Simulation summary

When NbPt (space group Pmma, No. 51) (uniaxial strain ε = -0.8% along [001]) is calculated with r2SCAN, the DOS within ~0.2 eV of EF is 0.814 states/eV per atom, the mean Fermi velocity ⟨vF⟩ is 4.278 10⁵ m/s, the strain-induced change in total energy is 1.049 meV/atom and the longitudinal stress in uniaxial tension (+) or compression (−) is -2.633 GPa.

We ran HSE06 on LaScGa2 (space group Fm-3m, No. 225) (remark: doubtful: it includes the strain energy of another functional's geometry) and found that its ΔEf is -0.59 eV atom⁻¹.

When MAX-phase Mo2GaC (+1% (0001) biaxial strain) is calculated with r2SCAN+rVV10, the cell volume per atom is 13.2 A^3/atom.

We ran PET-OMAD-S+D3(BJ) (machine-learned potential) on CaZnSi2N4 (space group I-4, No. 82) and found that its elastic stiffness coefficient c44 is 113.0 GPa, its VRH Poisson's ratio is 0.313, its longitudinal acoustic velocity (polycrystalline average) is 7.821 km s⁻¹, its transverse wave speed cT in a polycrystalline solid is 4.079 km s⁻¹ and its Debye temperature derived from elastic moduli is 612.6 K.

When SnSe2 (space group I4/mmm) is calculated with optB88-vdW, the cell volume per atom is 25.3 A^3/atom. Measurements on SnSe2 (P-3m1) find a volume of 25.64 Å³/atom (diffraction).

We ran HSE06 on Ca3Ag2Zn (space group P2/m, No. 10) and found that its cell volume per atom is 26.1 A^3/atom.

When ScCuRhSi2 (space group I-4m2, No. 119) is calculated with SevenNet-l3i5 (machine-learned potential), the elastic stiffness coefficient c44 is 45.85 GPa, the VRH Poisson's ratio is 0.369, the longitudinal acoustic velocity (polycrystalline average) is 5.859 km s⁻¹, the transverse wave speed cT in a polycrystalline solid is 2.672 km s⁻¹ and the Debye temperature derived from elastic moduli is 362.4 K.

When Ca2AsPS6 (space group R3, No. 146) (+0.5% (0001) biaxial strain) is calculated with MACE-MPA-0+D3(BJ) (machine-learned potential) (remark: without LO-TO splitting), the highest-frequency Γ mode without LO–TO splitting is 514 cm⁻¹.